Simulation summary

HSE06@PBE gives a rutile-type ZnF$_{2}$(1 1 0) slab (t$_{film}$ = 13.3 Å) a calculated smallest direct gap of 5.533 eV. Measurements on bulk ZnF2 (P42/mnm) find a band gap of 7.0 eV. HSE06 gives the (11-20) surface of InAlN2 in P3m1 (8.3 Å film) a calculated smallest direct gap of 2.013 eV. As measured, Al0.5In0.5N (alloy, wurtzite, P63mc) has an optical gap of 2.56 eV (film, sputtered on sapphire, degenerate n-type 10^20-10^21 cm-3, Burstein-Moss shifted). PBE0@PBE predicts that a sheet of 1T-SnSSe (4 monolayers) has a calculated smallest direct gap of 2.186 eV. PBE+D3(BJ) gives ScNbP$_{2}$Br$_{2}$ in Pm, monoclinic a calculated smallest direct gap of 0.869 eV. HSE06@PBE predicts that a rock-salt SrS(0 0 1) slab in Fm$\bar{3}$m, cubic (t$_{film}$ = 12.0 Å) has a calculated smallest direct gap of 3.543 eV. In the lab, bulk SrS (NaCl structure, Fm-3m) shows a smallest direct gap of 4.83 eV (2 K, at X). HSE06@PBE gives alpha-Ga$_{2}$O$_{3}$ a calculated smallest direct gap of 4.139 eV. When it is measured, the smallest direct gap is 5.3 eV (α (corundum)). GLLB-SC predicts that a sheet of W$_{2}$MoS$_{5}$Te in Cm, monoclinic (2 monolayers) has a calculated smallest direct gap of 1.524 eV. HSE06@PBE predicts that the (1 0 0) surface of SnCd$_{2}$F$_{6}$ (tin cadmium fluoride) in I4/mmm, tetragonal (t$_{film}$ = 7.9 Å) has a calculated smallest direct gap of 3.272 eV. HSE06@PBE gives a diamond cubic Si(1 1 1) slab in Fd$\bar{3}$m, cubic (18.9 Å film with H-terminated surfaces) a calculated smallest direct gap of 2.246 eV. Experimentally, bulk Si (Fd-3m) has a smallest direct gap of 3.4 eV (300 K). r2SCAN+D4 predicts that a CsCl-type KI(1 1 0) slab (t$_{film}$ = 12.3 Å) has a calculated smallest direct gap of 3.753 eV. Experiment gives bulk KI (Fm-3m) a band gap of 6.3 eV. LDA predicts that an ordered MgS$_{0.5}$Se$_{0.5}$(11$\bar{2}$0) slab in R3m, rhombohedral (t$_{film}$ = 14.2 Å) has a calculated smallest direct gap of 2.803 eV. PBE predicts that a B1 AlN(1 1 0) slab (t$_{film}$ = 7.2 Å) has a calculated smallest direct gap of 0.706 eV. Experimentally, AlN (F-43m) has a smallest direct gap of 5.93 eV (film, spectroscopic ellipsometry). HSE06@PBE predicts that the AlInCs2Br4Cl2(100) surface in I4/mmm, tetragonal (11.9-Å-thick slab) (remark: doubtful: the cell's symmetry or starting geometry may have kept it from a lower structure) has a calculated smallest direct gap of 2.254 eV. HSEsol gives W2MoSi4Ge2 in C2 a calculated smallest direct gap of 0.820 eV. rev-vdW-DF2 predicts that an ordered Sn$_{0.5}$Ge$_{0.5}$(10$\bar{1}$0) slab in P$\bar{3}$m1, trigonal (3.7 Å film with H-terminated surfaces) has a calculated smallest direct gap of 0.424 eV. HSE06@PBE gives a sheet of PbSe (lead selenide) in Cmcm, orthorhombic (thickness 1 layer) a calculated smallest direct gap of 1.705 eV. As measured, bulk PbSe (rocksalt, Fm-3m) has a smallest direct gap of 0.29 eV (300 K).